Computed values

InSc2YN4 in P4mm, #99, at 5 GPa by GW (G0W0 from PBE) → theoretical band gap Eg 1.15 eV
Mo3TaS8 in Imm2, #44, +3% biaxial strain in the (010) plane by r2SCAN+D3(BJ) → largest Mo–ligand distance in the first coordination shell 2.436 Å, εzz (z normal to the (010) plane) -0.894 %
PtSnS2Se2, 2D sheet by DFT (LDA) → electron affinity 5.01 eV
KAuS in Cmcm by AM05 → V/N 28.6 Å^3/atom [observed: volume = 26.89 Å³/atom (diffraction)]